compound & space group & system & measured & functional & remark & result \\
\hline
orthorhombic perovskite rubidium niobate & - & - & - & HSE06@PBE & - & computed minimum direct band gap 4.809 eV \\
Nb₂Ta₂HfN₅ & R3̄m, no. 166 & - & - & PET-OMat-S (machine-learned potential) & without LO-TO splitting & highest phonon wavenumber at q = 0 (without LO–TO splitting) 526 cm^-1 \\
NiCr2Se4 & Fd-3m & -1.5% uniaxial strain along [001] & - & MACE-MPA-0 (machine-learned potential) & - & average volume per atom 19.3 Å^3/atom \\
CoNi2B3 & C2/m & - & - & DFT-PBE & - & average volume per atom 8.0 Å^3/atom \\
ordered In₀.₅Ga₀.₂₅Al₀.₂₅Sb & Cm, no. 8 & - & - & PET-MAD-S 1.6 (machine-learned potential) & - & ΔEf -0.23 eV per atom \\
LiLaAg2 & P4/mmm & +0.8% uniaxial strain along [110] & - & LDA (VWN) & - & electronic density of states near the Fermi level (within about 0.2 eV) 0.648 states/eV per atom; Fermi velocity averaged over the Fermi surface 5.175 10⁵ m/s \\
AlScY₂O₆ & R3̄, no. 148 & - & - & DFT-PBEsol & - & average electron effective mass 0.83 mₑ \\
wurtzite zinc(II) sulfide & - & - & - & PET-OMat-S (machine-learned potential) & - & total energy with respect to the P3m1 structure 1.96 meV/atom \\
GaBO₂S & Ima2, no. 46 & shear strain of +3.6% between the [010] and [001] directions & - & DFT-r2SCAN & - & average electron effective mass 0.36 mₑ \\
ordered HfSn₀.₅Ge₀.₅O₄ & Cmmm, no. 65 & +0.5% (001) biaxial strain & - & DFT-PBEsol & - & average electron effective mass 0.33 mₑ \\
WHfO₄ & P2₁/c, no. 14 & uniaxial [010] strain of +0.5% & - & MACE-MPA-0 (machine-learned potential) & - & average volume per atom 12.6 Å^3/atom \\
GeBiSbTe₄ & R3m, no. 160 & - & - & rVV10 & - & ΔEf -0.15 eV per atom \\
RhFeGe & P6̄2m, no. 189 & shear strain of +2.25% between the [112̄0] and [11̄00] directions & - & DFT-PBEsol & - & electronic density of states near the Fermi level (within about 0.2 eV) 0.710 states/eV per atom; spin polarisation near the Fermi level -61.28 %; highest spin moment of any atom 2.677 Bohr magnetons; strain-induced change in total energy 1.173 meV/atom; shear stress component 1.186 GPa \\
CuAl & P6̄m2, no. 187 & uniaxial [11̄00] strain of +1% & - & DFT-PBEsol & - & average lateral strain -0.352 % \\
NbBiLi₂O₆ & R3, no. 146 & +2% (101̄0) biaxial strain & - & MACE-MPA-0+D3(BJ) (machine-learned potential) & - & average volume per atom 11.6 Å^3/atom \\
HfSnSi2O8 & I-4m2 & - & - & DFT-PBE & - & average electron effective mass 0.41 mₑ \\
Y₂NiO₄ & I4/mmm, no. 139 & - & - & DFT-r2SCAN & - & average volume per atom 12.0 Å^3/atom \\
ordered W₀.₅Mo₀.₅ & P2₁/m, no. 11 & - & - & DFT-PBE & - & a 2.747 Å; lattice constant b 4.480 Å; cell parameter along the c axis 5.263 Å; density ρ 14.57 g/cm3; mean NN distance 2.743 Å; β (conventional cell) 100.0 ° \\
palladium & Fm3̄m, no. 225 & uniaxial [111] strain of +1% & - & DFT-PBEsol & - & electronic density of states near the Fermi level (within about 0.2 eV) 2.142 states/eV per atom; Fermi velocity averaged over the Fermi surface 2.947 10⁵ m/s; strain-induced change in total energy 0.788 meV/atom; uniaxial tensile stress (negative in compression) 1.996 GPa \\
2H-tungsten(IV) selenide & - & uniaxial [0001] strain of -2.4% & unstrained WSe2 (P63/mmc): static permittivity = 16 (in the basal plane) & PBE+D3(BJ) & - & total (electronic + ionic) dielectric constant 13.9 \\
Ti₂ZrBa₃O₉ & Pmm2, no. 25 & uniaxial [010] strain of -1.6% & - & PET-OMat-S (machine-learned potential) & - & strain-induced change in total energy 2.459 meV/atom; uniaxial tensile stress (negative in compression) -3.419 GPa \\
ordered MoSe₀.₅S₁.₅ & - & nanosheet, uniaxially strained by +2.4% along a shortest lattice vector & - & HSE06@PBE & doubtful & electron affinity (EA) 3.52 eV \\
ordered In₀.₇₅Ga₀.₂₅P₀.₅As₀.₅ & Cm, no. 8 & - & - & DFT-PBE & - & a 13.96 Å; lattice constant b 4.205 Å; cell parameter along the c axis 7.323 Å; density ρ 4.910 g/cm3; mean NN distance 2.522 Å; β (conventional cell) 99.97 ° \\
rock-salt silver monobromide & Fm3̄m, no. 225 & +1% (111) biaxial strain & unstrained AgBr (Fm-3m): volume = 24.07 Å³/atom (diffraction) & PW91 & - & average volume per atom 24.9 Å^3/atom \\